DFT results

crystal & symmetry & system & expt. & theory & remark & result \\
\hline
Mg$_2$LaPt$_2$ & #139 & (100) surface plane, thickness t = 10.2 Å & - & LDA & doubtful & average DOS within approximately ±0.2 eV of the Fermi level 0.384 states/eV per atom \\
TaNb$_6$Pd & #139 & point defect V$_{\mathrm{Ta}}$ (q = 0), 32-atom supercell, elemental reference states & - & BEEF-vdW & doubtful: it includes the strain energy of another functional's geometry & formation energy 2.20 eV \\
Cd4Hg2MgZnTe8 & P1 & - & - & GW (G0W0@PBEsol) & - & calculated band-gap energy 1.01 eV \\
Ra2MgMoO6 & Fm-3m & neutral Mo interstitial, 30-atom cell & - & HSE06 & - & calculated largest gap near E$_F$ 1.667 eV; calculated energy gap between occupied and unoccupied states 0.036 eV \\
MgHg$_3$SeTe$_3$ & #25 & - & - & HSE06 & - & calculated band-gap energy 0.57 eV \\
Cd2HgTe3 & Imm2 & (010) surface, 6.9 Å film & - & r2SCAN & - & E$_{surf}$ 0.28 J/m2 \\
Ca2Au3InGa4 & P-4m2 & - & - & HSE06 & - & average DOS within approximately ±0.4 eV of the Fermi level 0.360 states/eV per atom \\
CuInSe$_2$ (copper indium selenide) & #121 & - & CuInSe2 (chalcopyrite, I-42d): electron mass = 0.09 m_e & LDA+U & - & conduction-band effective mass 0.17 m_e \\
FeRh$_3$Al$_2$ & #123 & (101) surface plane, thickness t = 8.4 Å & - & HSE06 & - & total magnetic moment per atom 0.77 μ_B/atom \\
ordered Ge$_{0.125}$Si$_{0.875}$ & #1 & point defect Ge$_{\mathrm{Si}}$ (q = 0) (site 5 of 14), 32-atom supercell, Si-rich conditions & - & PET-OMat-S (machine-learned potential) & - & formation energy 0.01 eV \\
Mn5Si3-type pentatitanium trisilicide & - & - & - & vdW-DF2 & - & average DOS within approximately ±0.4 eV of the Fermi level 0.737 states/eV per atom \\
Cd3Zn2Te3Se2 & Cm & - & - & r2SCAN+D3(BJ)-ATM & - & calculated band-gap energy 1.15 eV \\
TaW$_6$Mo & #123 & point defect Zr$_{\mathrm{Ta}}$, substitution level 1/4 & - & AM05 & - & average DOS within approximately ±0.4 eV of the Fermi level 0.422 states/eV per atom \\
YInO$_3$ (yttrium indate) & #62 & point defect Sb$_{\mathrm{In}}$, substitution level 1/8 & - & r2SCAN+D3(BJ) & - & calculated energy gap between occupied and unoccupied states 1.976 eV \\
LaCoNiGa$_5$ & #44 & - & - & SOGGA & - & E$_{form}$ -0.55 eV/atom \\
Co4P4Te3Se & Pc & - & - & PBEsol & doubtful: the gap is so narrow that the bands may be inverted & hole conductivity effective mass (directional harmonic mean) 0.512 m_e \\